Task: estimate the MACE-MPA-0 (machine-learned potential) result for thallium bismuth diselenide (TlBiSe2) (R-3m) (pressurized to 1.5 GPa).
Answer: volume 29.8 Å³/atom

Q: What does GGA-PBEsol give for the Au-Cu-Sn-Bi compound AuCu5Sn4Bi2 (Cm) (biaxially strained by -2.25% in the (001) plane)?
A: The volume is 19.4 Å³/atom.

Q: What does MACE-MPA-0 (machine-learned potential) give for Hf2RuTiO8 (C222)?
A: The volume is 13.2 Å³/atom.

Task: estimate the MACE-MPA-0 (machine-learned potential) result for Al4ZrC4 (P-3m1) (at 4 GPa).
Answer: volume 11.7 Å³/atom

Q: What does PBE+D3(BJ) give for ordered Sn0.8Si0.2Se2 (P-3m1)?
A: The volume is 24.5 Å³/atom.

Q: What does PET-OMat-S (machine-learned potential) give for hafnium tungsten vanadium carbide (HfWVC3) (P-3m1) (ordered, space group P-3m1, 33% unlike pairs)?
A: The volume is 10.6 Å³/atom.

Task: estimate the PET-OMAD-S (machine-learned potential) result for cotunnite-type calcium dihydride (Pnma).
Answer: volume 11.4 Å³/atom
In the lab, it shows a volume of 11.98 Å³/atom (diffraction).

Task: estimate the r2SCAN meta-GGA result for xanthoconite silver orthothioarsenite.
Answer: volume 21.7 Å³/atom
In experiments on it, the volume is 21.53 Å³/atom (diffraction).

Q: What does GGA-PBEsol give for Mn2CoPd (P4/mmm) (+1% uniaxial strain along [001])?
A: The volume is 12.9 Å³/atom.

Q: What does GGA-PBE give for tantalum niobium molybdenum carbide (Ta2NbMo2C5) (I4/mmm)?
A: The volume is 10.9 Å³/atom.

Task: estimate the PET-OMat-S (machine-learned potential) result for LaAu3GeAl (P2/m).
Answer: volume 20.6 Å³/atom

Task: estimate the GGA-PBE result for the Sn-Bi compound Sn3Bi2 (Pn-3m).
Answer: volume 39.1 Å³/atom

Task: estimate the GGA-PBE result for LiBiGe2O6 (P4/mmm) (at 6 GPa).
Answer: volume 10.6 Å³/atom

Task: estimate the GGA-PBEsol result for calcium titanium molybdenum oxide (CaTiMoO6) (P312).
Answer: volume 12.5 Å³/atom

Task: estimate the GGA-PBEsol result for cubic strontium titanium trioxide (Pm-3m) (-1% strain applied along the [110] axis).
Answer: volume 11.7 Å³/atom
When unstrained SrTiO3 (Pm-3m) is measured, the volume is 11.91 Å³/atom (diffraction).

Q: What does DFT-LDA give for CoNiGeSi (Pmn21) (-1.2% uniaxial strain along [010])?
A: The volume is 12.0 Å³/atom.

Q: What does GGA-PBE give for MoNbCN (R3m)?
A: The volume is 10.9 Å³/atom.

Task: estimate the r2SCAN meta-GGA result for Ge4S2SeTe (I-4m2).
Answer: volume 22.1 Å³/atom

Q: What does r2SCAN meta-GGA give for Hf8C3N3 (C2/m) (biaxially strained by +1% in the (001) plane)?
A: The volume is 13.8 Å³/atom.

Q: What does MACE-MPA-0 (machine-learned potential) give for cubic strontium zirconium trioxide (Pm-3m)?
A: The volume is 14.8 Å³/atom.
Experimentally, SrZrO3 (Pnma) has a volume of 13.79 Å³/atom (diffraction).

Q: What does BLYP give for the Ta-In compound Ta2In3 (P4/m)?
A: The volume is 21.7 Å³/atom.

Task: estimate the GGA-PBE result for manganese iron aluminum antimonide (MnFeAlSb) (P2_1) (-3% strain applied along the [001] axis).
Answer: volume 14.6 Å³/atom

Task: estimate the GGA-PBE result for LaLuO3 (P-3m1) (at 6 GPa).
Answer: volume 14.0 Å³/atom

Task: estimate the MACE-MPA-0 (machine-learned potential) result for elemental tin (Sn) (Imma) (remark: doubtful).
Answer: volume 28.4 Å³/atom
When Sn (I41/amd) is measured, the volume is 27.05 Å³/atom (diffraction).